Simulation summary

CuCo₂Ta (P3m1), (11-20) facet, 8.0 Å film by GGA-PBE => electronic density of states near the Fermi level (within about 0.2 eV) 1.139 states/eV per atom, degree of spin polarisation around EF -30.74 %, maximum spin magnetic moment on a single atom 1.565 μ_B
WMoN2 (Pnnm), (100) surface, 9.8 Å film by GGA-PBEsol => electronic density of states near the Fermi level (within about 0.2 eV) 0.464 states/eV per atom
WSSe (P-3m1), sheet, 3 layers by PBE+D3(BJ) => computed smallest direct gap 1.736 eV; vs observed: WSSe (alloy, P63/mmc): optical gap 1.77 eV (1 layer, micro-photoluminescence peak)
SnZrHf₂Se₈, isolated sheet by MACE-MPA-0 (machine-learned potential) (remark: doubtful: the cell and its end members may not have kept one structure) => mixing energy relative to isostructural Hf₃ZrSe₈ and ZrSn₃Se₈ sheets 20.32 meV/atom
Bi₂K (I4₁/amd), under +3.6% of biaxial strain in the (001) plane by GGA-PBEsol (remark: doubtful: the k-mesh, or the interpolation on it, may be too coarse) => unit cell dimension c 9.001 Å
Sb4SeTe5 (P-1), Bi substituting for Sb (next to 2 Se and 4 Te), 1 in 12 by LAK (remark: doubtful: it includes the strain energy of another functional's geometry) => ΔE_sub -0.32 eV
YCl, sheet by r²SCAN => lattice parameter a 3.751 Å, average distance from each atom to its closest neighbor 2.772 Å, out-of-plane distance between the outermost atoms 6.316 Å, average distance d_avg from Cl to the 3 nearest atoms 2.772 Å
Mg3ZnF8 (Immm) by r²SCAN => static dielectric constant 5.7
hexagonal graphite (C), neutral vacancy (site 2 of 2), 48-atom cell by r2SCAN+rVV10 => net magnetic moment of the simulation cell (spin only) 2 μ_B, maximum spin magnetic moment on a single atom 0.248 μ_B
MgKAs (P4/nmm), (100) facet, 4.6 Å film by HSE06@PBE => computed smallest direct gap 1.610 eV
monoclinic TaBiBa₂O₆, (010) facet, 12.1 Å film by AM05 (remark: doubtful: it includes the strain energy of another functional's geometry) => specific surface energy 0.74 J/m2
TiCdCl₆ (C2), isolated sheet, 1 layer by HSEsol => E_vac − E_VBM 8.76 eV
Mo₂Ta₂O₁₁ (R-3m) by HSE06@PBE => computed smallest direct gap 4.365 eV
InTe (I4/mcm), (101) facet, 5.4 Å film by HSEsol => computed smallest direct gap 0.983 eV; vs observed: bulk InTe (tetragonal TlSe-type, I4/mcm): band gap 0.4 eV (77 K, scanning tunnelling spectroscopy)
ordered In₀.₈Ga₀.₂P₀.₆As₀.₄ (Cm), neutral In vacancy (next to 3 As and 1 P), 30-atom cell, from the pure elements by PBE+D4 (remark: doubtful: it includes the strain energy of another functional's geometry) => ΔEf 3.53 eV
KF (Fm-3m), (110) facet, 9.4 Å film by HSE06@PBE => computed band-gap energy 6.64 eV; vs observed: bulk KF (rock salt, Fm-3m): band gap 10.8 eV (mostly low-temperature values)
MgLiN (P4₂/mmc), (101) facet, 11.5 Å film by GGA-PBEsol => average distance from each atom to its closest neighbor 2.088 Å, film thickness (nucleus to nucleus) 10.09 Å, minimum nearest-neighbour distance 2.044 Å
ordered Sr₀.₅Ca₀.₅TiO₃ (I-42m), (100) facet, 10.9 Å film by r²SCAN => EA 3.50 eV
Al₂O₃ (R3m), (11-20) facet, 10.6 Å film by GGA-PBEsol => EA 3.49 eV; vs observed: Al2O3 (phase not stated): electron affinity 1.92 eV
PbSnGe₂ (P-4m2) by AM05 => electronic density of states near the Fermi level (within about 0.4 eV) 0.139 states/eV per atom
Na2LiSn (P63/mmc), (10-10) surface, 8.7 Å film by GGA-PBE => specific surface energy 0.55 J/m2
YTaO4 (P21), neutral Y vacancy, 24-atom cell by GGA-PBE => average outward displacement of the defect's nearest neighbors 0.196 Å, largest displacement magnitude among host-lattice atoms 0.922 Å
HfSSe (Cm), neutral Se vacancy (site 3 of 3), 27-atom cell, from the pure elements by rVV10 (remark: doubtful: it includes the strain energy of another functional's geometry) => ΔEf 3.30 eV
CuIr (P-6m2), (11-20) facet, 5.3 Å film by GGA-PBEsol => specific surface energy 2.59 J/m2
Ba3Zn3P2TeO14 (P321), As substituting for P, 1 in 4 by GGA-PBE => ΔE_sub 4.01 eV
orthorhombic SnCa₂ by GGA-PBE => mean atomic volume 32.0 A^3/atom
Sb₃GaSe₄Te₂ (Cm), isolated sheet, 1 layer by LDA (remark: doubtful) => EA 4.80 eV
WO₂ (P6₃/mmc), isolated sheet, 3 layers by PBE0@PBE => computed smallest direct gap 3.027 eV
Rh, (111) film, about 11 Å thick, with Au for the outermost Rh by GGA-PBEsol => electronic density of states near the Fermi level (within about 0.2 eV) 1.147 states/eV per atom
In (Fm-3m), (110) facet, 11.8 Å film by GGA-PBE => vacuum work function 3.89 eV; vs observed: In (I4/mmm): work function 4.09 eV (polycrystal, photoelectric effect)
alpha-Sn, neutral vacancy, 32-atom cell, from the pure elements by GFN1-xTB (tight binding) => ΔEf 1.36 eV; vs observed: Sn (β, I41/amd): vacancy formation energy 0.51 eV
LaPd2Sb2 (P4/nmm), (100) surface, 6.9 Å film by r²SCAN => vacuum work function 4.13 eV